Computed values

crystal	space group	functional	mean atomic volume [Å³ per atom]	observed
C11b NbSi2	I4/mmm	DFT (PBE)	15	NbSi2 (P6222): volume = 14.60 Å³/atom (diffraction)